Relaxed structures from a DFT study of interstitial Na in Y3Al5O12 (Ia-3d)

They can include metastable forms and reference structures, such as a clean host or a free molecule. Learned potentials proposed many of the starting structures, and made any amorphous part.

A periodic cell (Al20NaO48Y12, charge -1), relaxed in HSE06:
81
Lattice="6.0052 6.0052 -6.0052 6.0052 6.0052 6.0052 6.0052 -6.0052 -6.0052" pbc="T T T"
O 11.669 0.491 -10.196
Al 10.499 -0.019 -9.007
O 13.192 2.474 -8.666
O 9.366 1.191 -8.391
Al 11.999 2.991 -7.504
O 8.368 3.347 -7.203
O 7.788 -0.359 -6.625
O 6.489 -4.195 -6.37
O 11.404 1.775 -6.367
O 12.636 4.185 -6.364
Al 9.003 -1.496 -6.026
Y 9 1.494 -6.009
Al 9.006 4.486 -6.009
Y 15.005 4.497 -6.018
Al 12.034 5.956 -6.015
O 6.626 1.801 -5.656
O 7.812 5.647 -5.49
O 10.2 -0.36 -5.392
O 13.79 6.344 -5.393
O 8.509 -2.652 -4.827
O 14.379 2.639 -4.818
O 9.599 3.35 -4.792
Na 7.5 -4.476 -4.547
Y 5.723 -2.725 -4.508
Al 6.007 3.01 -4.531
Y 12.003 2.989 -4.511
O 6.409 -0.555 -4.25
O 12.354 0.594 -4.227
O 11.639 5.373 -4.211
O 8.65 1.207 -3.614
O 15.361 4.801 -3.65
O 4.771 2.426 -3.451
O 9.334 7.177 -3.508
O 7.218 3.578 -3.373
O 13.218 8.382 -3.357
Al 15.011 3.02 -3.059
Y 4.494 0.013 -3.034
Al 7.527 -0.009 -3.015
Y 10.502 -0.007 -3.012
Al 9.023 2.965 -2.986
Al 10.506 5.988 -2.999
Y 13.504 5.999 -3.011
Al 14.975 9.003 -2.969
Y 7.501 5.778 -2.792
O 10.805 2.372 -2.658
O 13.217 3.608 -2.66
O 4.723 -2.409 -2.552
O 2.583 1.232 -2.463
O 8.663 -1.213 -2.419
O 9.408 4.74 -2.394
O 6.43 0.554 -1.783
O 5.593 5.382 -1.754
O 11.649 6.637 -1.815
Y 5.953 2.888 -1.51
Al 12.002 3.008 -1.523
Y 12.006 9.003 -1.509
O 3.607 3.454 -1.293
O 8.423 2.613 -1.211
O 9.598 8.662 -1.217
O 4.271 -0.468 -0.612
O 10.191 0.339 -0.608
O 7.781 6.363 -0.592
O 11.394 4.28 -0.467
Y 3.268 1.489 -0.291
Al 11.981 -0.017 -0.027
Al 8.983 1.476 -0.008
Al 5.977 5.973 0.02
Al 11.998 6.047 -0.033
Al 8.992 7.52 -0.023
Y 9.046 4.502 0.099
O 11.408 10.209 0.331
O 5.437 1.743 0.419
O 6.578 4.199 0.373
O 10.23 6.44 0.56
O 9.562 2.568 1.243
Al 6.016 2.995 1.51
O 8.568 4.769 2.432
O 4.809 3.594 2.647
Al 3.018 3.014 3.004
Al 7.472 6.001 2.994
O 6.336 5.406 4.199

A periodic cell (Al20NaO48Y12, charge -1), relaxed in DD-RSH-CAM with forces of up to 0.41 eV/Å left:
81
Lattice="6.0052 6.0052 -6.0052 6.0052 6.0052 6.0052 6.0052 -6.0052 -6.0052" pbc="T T T"
O 11.683 0.47 -10.189
Al 10.505 -0.021 -9.006
O 13.182 2.507 -8.684
O 9.366 1.188 -8.408
Al 11.997 2.998 -7.508
O 8.383 3.343 -7.202
O 7.792 -0.357 -6.607
O 6.458 -4.185 -6.353
O 11.415 1.781 -6.372
O 12.625 4.184 -6.364
Al 9.004 -1.498 -6.024
Y 9.004 1.493 -6.008
Al 9.006 4.486 -6.011
Y 15 4.497 -6.012
Al 12.036 5.955 -6.015
O 6.611 1.802 -5.657
O 7.816 5.654 -5.522
O 10.199 -0.358 -5.404
O 13.793 6.344 -5.407
O 8.529 -2.662 -4.832
O 14.395 2.643 -4.814
O 9.584 3.347 -4.796
Na 7.508 -4.486 -4.545
Y 5.716 -2.73 -4.518
Al 6.01 3.011 -4.531
Y 12.006 2.991 -4.517
O 6.392 -0.55 -4.243
O 12.352 0.582 -4.228
O 11.642 5.39 -4.208
O 8.647 1.202 -3.604
O 15.362 4.804 -3.636
O 4.775 2.444 -3.451
O 9.325 7.171 -3.476
O 7.216 3.565 -3.367
O 13.219 8.398 -3.355
Al 15.012 3.026 -3.056
Y 4.5 0.041 -3.012
Al 7.523 -0.013 -3.018
Y 10.5 -0.006 -3.014
Al 9.024 2.96 -2.987
Al 10.507 5.988 -2.998
Y 13.509 5.996 -3.016
Al 14.975 9.006 -2.971
Y 7.506 5.773 -2.776
O 10.806 2.381 -2.663
O 13.21 3.594 -2.66
O 4.724 -2.418 -2.565
O 2.58 1.231 -2.476
O 8.666 -1.209 -2.437
O 9.416 4.735 -2.41
O 6.432 0.538 -1.785
O 11.654 6.625 -1.817
O 5.593 5.392 -1.75
Y 5.949 2.879 -1.513
Al 11.997 3.006 -1.523
Y 12.006 9.005 -1.51
O 3.591 3.458 -1.294
O 8.435 2.601 -1.215
O 9.579 8.667 -1.21
O 4.273 -0.472 -0.598
O 10.19 0.332 -0.589
O 7.78 6.372 -0.578
O 11.412 4.279 -0.465
Y 3.272 1.491 -0.294
Al 11.983 -0.017 -0.027
Al 8.987 1.473 -0.007
Al 5.974 5.974 0.021
Al 11.994 6.047 -0.034
Al 8.993 7.521 -0.017
Y 9.038 4.495 0.078
O 11.427 10.206 0.327
O 5.453 1.746 0.418
O 6.556 4.194 0.373
O 10.225 6.435 0.549
O 9.552 2.57 1.238
Al 6.013 2.994 1.514
O 8.581 4.778 2.451
O 4.809 3.575 2.655
Al 3.015 3.013 3.006
Al 7.471 6.001 2.991
O 6.332 5.424 4.193
